First-principles data

1. cubic GdRh3B in #221: r2SCAN meta-GGA volume 15 Å³ per atom [experimental value: volume 14.64 Å³/atom (diffraction)]
2. orthorhombic Hg2ZnS3 in #36: HSE06 hybrid DFT theoretical least direct gap 1.26 eV
3. tetragonal Ta3Te2 in #115: r2SCAN+D4 net moment 0.0 μB per atom
4. monoclinic Gd7LuMo12O48 in #8: r2SCAN meta-GGA energy of formation -2.7 eV per atom
5. triclinic SnMo7(P2O7)8 in #2: r2SCAN+U net moment 0.2 μB per atom
6. rhombohedral Ta2V3Ru in #166: r2SCAN meta-GGA volume 15 Å³ per atom
7. orthorhombic TiAlSi in #63, (010) surface plane: RPBE adsorption energy of N by RPBE -0.40 eV
8. Pt6CuGa in Fm-3m, (111) surface: RPA, on RPBE's structures adsorption energy of CO in the RPA -1.43 eV
9. ScHf2N2 in Immm, dilute Cu solute: r2SCAN meta-GGA heat of solution of Cu 2.13 eV, heat of solution of Cu at saturation 2.66 eV, change of volume by one atom of Cu 11.7 Å³, excess of the heat at saturation over that from the element 0.54 eV
10. hexagonal MgNi6Si4 in #187: r2SCAN meta-GGA density 6.13 g/cm³, energy above competing phases 24 meV/atom, cohesive energy 4.88 eV/atom, states at Fermi level 0.32 per eV per atom
11. EuInN in P4/nmm: r2SCAN meta-GGA net moment 2.2 μB per atom
12. hcp Ba in P63/mmc: r2SCAN meta-GGA states at Fermi level 1.534 per eV per atom